DFT results

ordered Mg₀.₅Zn₀.₅O in No. 156, +3% axial strain along [0001] at fixed cross-section by DFT-PBEsol → theoretical smallest direct gap 1.594 eV [measured: Mg0.5Zn0.5O (alloy, P63mc): band gap = 4.5 eV (film)]
Cd₂MgSe₃ in No. 119 by DFT-PBEsol → theoretical smallest direct gap 0.954 eV